Calculated properties

According to r2SCAN+D4, CuPS$_{3}$ (space group P4$_{2}$/mnm) (+2.4% uniaxial strain along [001]) (remark: without LO-TO splitting) has a highest Γ-point phonon frequency of 570 cm⁻¹. According to PBEsol, In4Al2NSbAs4 (space group Pm) (remark: without LO-TO splitting) has a highest Γ-point phonon frequency of 488 cm⁻¹. At the r2SCAN+D4 level, BaSrCa$_{2}$O$_{2}$Te$_{2}$ (space group P3m1) (+3.6% biaxial strain in the (0001) plane) (remark: without LO-TO splitting) shows a highest Γ-point phonon frequency of 560 cm⁻¹. Experiment gives unstrained CdO (rocksalt, Fm-3m) a highest zone-centre phonon of 262 cm⁻¹ (infrared measurements). According to PBEsol, CdO (space group Fm$\bar{3}$m) (+1.6% biaxial strain in the (001) plane) (remark: without LO-TO splitting) has a highest Γ-point phonon frequency of 305 cm⁻¹. According to PBEsol, GaAl$_{2}$P$_{2}$As (space group P3m1) (remark: without LO-TO splitting) has a highest Γ-point phonon frequency of 432 cm⁻¹. According to PBEsol, BeSnPAs (space group I2$_{1}$2$_{1}$2$_{1}$) (remark: without LO-TO splitting) has a highest Γ-point phonon frequency of 564 cm⁻¹. At the r2SCAN level, K3Sb (space group P63/mmc) (remark: without LO-TO splitting) shows a highest Γ-point phonon frequency of 135 cm⁻¹. At the PBEsol level, TiRu$_{2}$RhAl$_{2}$ (space group Cmmm) (+2.4% uniaxial strain along [010], other dimensions held) (remark: without LO-TO splitting) shows a highest Γ-point phonon frequency of 330 cm⁻¹. According to r2SCAN, Li2Tl2STe3 (space group C2) (remark: without LO-TO splitting) has a highest Γ-point phonon frequency of 371 cm⁻¹. At the Stillinger-Weber (force field) level, Hg4SSeTe2 (space group R3m) (remark: without LO-TO splitting) shows a highest Γ-point phonon frequency of 324 cm⁻¹. At the N12 level, SrAuP (space group P63/mmc) (remark: without LO-TO splitting) shows a highest Γ-point phonon frequency of 223 cm⁻¹. At the EAM (force field) level, Au$_{7}$Cu (space group Fmmm) (remark: without LO-TO splitting) shows a highest Γ-point phonon frequency of 141 cm⁻¹. According to PBEsol, AlB$_{4}$N$_{5}$ (space group I$\bar{4}$m2) (-1.5% biaxial strain in the (001) plane) (remark: without LO-TO splitting) has a highest Γ-point phonon frequency of 1215 cm⁻¹. When SiSe2 (bulk chain structure of edge-sharing tetrahedra, Ibam) is measured, the highest zone-centre phonon is 515 cm⁻¹ (Raman). At the PBEsol level, SiSe2 (space group I-42d) (remark: without LO-TO splitting) shows a highest Γ-point phonon frequency of 444 cm⁻¹. At the HSE12 level, NaGaAs (space group C2/m) (at 6 GPa) (remark: without LO-TO splitting) shows a highest Γ-point phonon frequency of 296 cm⁻¹. At the PET-OMat-S (machine-learned potential) level, InSbS (space group P2$_{1}$/m) (remark: without LO-TO splitting) shows a highest Γ-point phonon frequency of 260 cm⁻¹. At the PET-OMAD-S (machine-learned potential) level, TiNbRu$_{2}$ (space group P4/mmm) (+1.2% shear strain between [100] and [001]) (remark: without LO-TO splitting) shows a highest Γ-point phonon frequency of 253 cm⁻¹. At the PET-OMAD-S (machine-learned potential) level, Cd$_{3}$Se$_{2}$Te (space group P3m1) (remark: without LO-TO splitting) shows a highest Γ-point phonon frequency of 192 cm⁻¹. At the PBEsol level, CsIn$_{4}$Br$_{5}$ (space group I4/m) (remark: without LO-TO splitting) shows a highest Γ-point phonon frequency of 128 cm⁻¹. According to PBEsol, W$_{2}$AuPd$_{3}$ (space group Pmm2) (+0.8% uniaxial strain along [001]) (remark: without LO-TO splitting) has a highest Γ-point phonon frequency of 216 cm⁻¹. At the HSE06 level, alpha-ThSi2-type LaGe$_{2}$ (+1% uniaxial strain along [001]) (remark: without LO-TO splitting) shows a highest Γ-point phonon frequency of 217 cm⁻¹. At the PET-OMAD-S (machine-learned potential) level, InGa$_{2}$Sb$_{3}$ (space group Imm2) (remark: without LO-TO splitting) shows a highest Γ-point phonon frequency of 209 cm⁻¹. In the lab, unstrained SrO (Fm-3m) shows a highest zone-centre phonon of 224 cm⁻¹. At the r2SCAN level, NaCl-type SrO (+1.5% uniaxial strain along [001]) (remark: without LO-TO splitting) shows a highest Γ-point phonon frequency of 226 cm⁻¹. Measurements on TaAs (I41md) find a highest zone-centre phonon of 261 cm⁻¹ (at room temperature, by polarised Raman scattering, on a single crystal). At the SevenNet-0+D3(BJ) (machine-learned potential) level, TaAs (space group I41md) (+1.5% uniaxial strain along [001], other dimensions held) (remark: without LO-TO splitting) shows a highest Γ-point phonon frequency of 222 cm⁻¹.